First-principles data

With LDA, we obtain for zinc blende ClCu (F-43m) an atomic volume of 17.7 Å³ per atom. When ClCu (F-43m) is measured, the volume is 19.90 Å³/atom (diffraction). Calculations on BaS<sub>5</sub>Sn<sub>2</sub> (Pccn) with r²SCAN+D3 yield an atomic volume of 25.3 Å³ per atom. In experiments on it, the volume is 25.21 Å³/atom (293 K, diffraction).